Calculated properties

Compound	Space group	System	Functional	Remark	Result	lab value
MoNi3	Pmmn	+1.2% biaxial strain in the (010) plane	HSE06	-	cell volume per atom 12 Å³/atom	unstrained MoNi3 (Pmmn): volume 11.90 Å³/atom (diffraction)
BaGeBr6	Fm-3m	-	PET-MAD-S 1.6 (machine-learned potential)	-	incompressibility 20 GPa	-
Ag$_{2}$Cl$_{6}$Zr	R$\bar{3}$	-	rev-vdW-DF2	-	incompressibility 23 GPa	-
EuMg2Ge2	I4/mmm	-	HSEsol	-	computed electronic band gap 0.0 eV	-
F$_{6}$NaRh	R$\bar{3}$	(0001)-plane biaxial strain: -0.5%	PBEsol	doubtful: the cell may not be fully relaxed	energy relative to the unstrained structure 0.243 meV/atom	-
AgFPbSe	P4/nmm	-	HSE06	doubtful: it includes the strain energy of another functional's geometry	formation energy from the elements -1.1 eV atom⁻¹	-
1T-HfSe$_{2}$	-	+1.5% [0001] uniaxial strain	optB88-vdW	-	cell volume per atom 26 Å³/atom	-
SnSi2O6	C222	P2 order with 67% unlike pairs	SevenNet-0 (machine-learned potential)	-	formation energy from the elements -2.3 eV atom⁻¹	-
rocksalt CNb	Fm$\bar{3}$m	(110)-plane biaxial strain: +1.6%	r²SCAN	-	DOS near E$_{F}$ (about ±0.2 eV) 0.363 states/eV per atom; average Fermi velocity 8.177 10⁵ m/s; energy relative to the unstrained structure 11.31 meV/atom; mean in-plane normal stress in the tension-positive convention 9.900 GPa	-
CoMnPtV	Pmmm	-	r²SCAN	doubtful	orbital magnetic moment of the most magnetic element 0.019 Bohr magnetons; VRH Poisson's ratio 0.257; aggregate compressional wave velocity V$_{P}$ 5.069 km/s; aggregate shear-wave velocity V$_{S}$ 2.898 km/s; Debye temperature Θ$_{D}$ from the average sound velocity 404.0 K	-
A15 GeV$_{3}$	-	under +1.12% shear between [001] and [110]	LDA	-	DOS near E$_{F}$ (about ±0.2 eV) 1.553 states/eV per atom; energy relative to the unstrained structure 0.200 meV/atom; shear stress τ 0.663 GPa	-
BiFeO$_{6}$Tl$_{2}$	P1	uud state	HISS	-	highest spin magnetic moment among all atomic sites 4.076 Bohr magnetons; relative energy ΔE (FM start = 0) -5.920 meV per Fe atom	-
C$_{12}$H$_{6}$Se$_{6}$	C2/c	at 4 GPa	LDA	-	cell volume per atom 12 Å³/atom	C12H6Se6 (C2/c) at ambient pressure: volume 16.01 Å³/atom (295 K, diffraction)
FK$_{3}$O$_{4}$Se	P$\bar{4}$3m	-	HSE06	doubtful: two programs disagree under PBEsol	formation energy from the elements -1.8 eV atom⁻¹	-
ordered GaSb$_{0.5}$P$_{0.5}$As	P3m1	-	r2SCAN+D4	doubtful: it includes the strain energy of another functional's geometry	formation energy from the elements -0.2 eV atom⁻¹	-
ordered Ga$_{0.5}$Al$_{0.5}$Se	P$\bar{6}$m2	(0001)-plane biaxial strain: -3%	HSE06+D3	-	cell volume per atom 24 Å³/atom	-
InGaPSb	P2221	+2% biaxial strain in the (001) plane	HSE06	-	computed electronic band gap 0.3 eV	-
Ge$_{3}$H$_{3}$LuO$_{6}$	R3m	-	mBJ	-	m$_{e}$* 1.00 m₀	-
HgInTeI	P3m1	-	MACE-MPA-0+D3(BJ) (machine-learned potential)	-	lowest Γ-point phonon frequency excluding acoustic modes (imaginary reported as negative) 21.10 cm-1	-
AlGeLaPt	Cmcm	-1% [010] uniaxial strain	r²SCAN	-	a-axis lattice constant 4.354 Å; b-axis length 17.80 Å; unit-cell parameter c 4.338 Å; calculated density 8.566 g/cm^3; mean nearest-neighbour (NN) spacing 2.678 Å; shortest Ge–neighbor distance in the first coordination shell 2.454 Å	-
In4B3P7	Imm2	at 12 GPa	HSE06	-	computed electronic band gap 0.8 eV	-
Hf2TiFe4Ge4	Immm	-	PBEsol	-	formation energy from the elements -0.5 eV atom⁻¹	-
La$_{2}$OS$_{2}$	P4/nmm	-	vdW-DF-C09	doubtful: the cell is unstable against strain in DFT	elastic tensor component C$_{11}$ 137.5 GPa; elastic tensor component C$_{12}$ 53.93 GPa; elastic tensor component C$_{13}$ 45.30 GPa; elastic tensor component C$_{33}$ 91.94 GPa; elastic tensor component C$_{44}$ -8.06 GPa	-
FeMn$_{3}$Pt$_{4}$	I4/mmm	-	PBEsol	not the ground state	cell volume per atom 14 Å³/atom	-
O$_{6}$PdTa$_{2}$	P4$_{2}$/mnm	-	PBEsol	-	reflectance (589 nm) 20.43 %; refractive index n (λ = 589 nm) 2.436; extinction coefficient κ (λ = 589 nm) 0.662; refractive index n (λ = 193 nm) 1.954; extinction coefficient κ (λ = 193 nm) 1.325	-
La$_{5}$Sb$_{8}$Y$_{3}$	R$\bar{3}$m	(0001)-plane biaxial strain: +2.25%	r²SCAN	-	energy relative to the unstrained structure 9.510 meV/atom; mean in-plane normal stress in the tension-positive convention 2.020 GPa	-
ordered Ag$_{2}$Si$_{0.5}$Ge$_{0.5}$S$_{3}$	Cm	at 8 GPa	N12-SX	-	computed direct band gap 1.815 eV	-
HfPd$_{8}$	I4/mmm	+1% [001] uniaxial strain	r2SCAN+SOC	-	DOS near E$_{F}$ (about ±0.2 eV) 0.882 states/eV per atom; energy relative to the unstrained structure 0.546 meV/atom; uniaxial stress (tension positive) 0.908 GPa	-
Cl$_{2}$Hg	Fm$\bar{3}$m	-	PET-MAD-S 1.6 (machine-learned potential)	doubtful: it includes the strain energy of another functional's geometry	formation energy from the elements -0.6 eV atom⁻¹	Cl2Hg (Pnma): formation enthalpy -224 kJ/mol (298 K)
Ni$_{2}$PdTa$_{3}$	P4/mmm	-	PBEsol	doubtful	DOS near E$_{F}$ (about ±0.2 eV) 0.948 states/eV per atom	-
Al$_{6}$Ga$_{2}$Mn	P$\bar{6}$2m	-	r2SCAN+rVV10	-	cell volume per atom 15 Å³/atom	-
RuCuPtAl	F-43m	-	r2SCAN+SOC	doubtful	DOS near E$_{F}$ (about ±0.2 eV) 0.830 states/eV per atom; highest spin magnetic moment among all atomic sites 0.801 Bohr magnetons	-